DFT results

Calculations on Ra2As2O7 in P-1, #2 with HSE06 yield a theoretical bandgap energy of 5.3 eV. Calculations on Cu2ZnSiTeS3 in Cm, #8 with r2SCAN yield a theoretical bandgap energy of 1.2 eV. Calculations on double perovskite Ca2CrTaO6 with HSE06 yield a theoretical bandgap energy of 4.2 eV. With HSE06, we obtain for Rb3AgPb4 in Pmmn, #59 a theoretical bandgap energy of 0.6 eV. Calculations on Ag2HgSiSe4 in Pc with HSE06 yield a theoretical bandgap energy of 1.4 eV. With HSE06+D3, we obtain for BeTe in F-43m a theoretical bandgap energy of 2.5 eV. Experiment gives it a band gap of 2.8 eV. Calculations on CoSi31B16P16 in C2, #5 with HSE06 yield a theoretical bandgap energy of 0.5 eV. Calculations on Nd2O3 in Ia-3 with HSE06 (remark: 4f levels left out) yield a theoretical bandgap energy of 5.1 eV. Measurements on Nd2O3 (Ia-3) find an optical gap of 4.8 eV (give or take 0.1, at an unstated temperature, by spectroscopic ellipsometry, on an epitaxial film). With HSE06, we obtain for AgCu3Rh4(SO4)8 in C2/m, #12 a theoretical bandgap energy of 2.0 eV. With HSE06, we obtain for K2TiO3 in Cmcm a theoretical bandgap energy of 5.2 eV. Calculations on orthorhombic CaTa2O6 (start: r²SCAN) with GW (G0W0@r2SCAN) yield a theoretical bandgap energy of 5.6 eV. Experiment gives CaTa2O6 (phase not stated) a band gap of 4.0 eV. Calculations on Rb4CuSi2O7 in P-1, #2 with HSE06 yield a theoretical bandgap energy of 3.8 eV. With r2SCAN, we obtain for Hf6BeBi2 in P-62m, #189 a theoretical bandgap energy of 0.0 eV. With r2SCAN+rVV10, we obtain for Sc4Zr3O12 in P-1, #2 a theoretical bandgap energy of 4.6 eV. With r2SCAN, we obtain for Na3W2N5 in I41, #80 a theoretical bandgap energy of 2.5 eV. Calculations on BaZn2Si2O7 in Cmcm, #63 with HSE06 yield a theoretical bandgap energy of 5.3 eV.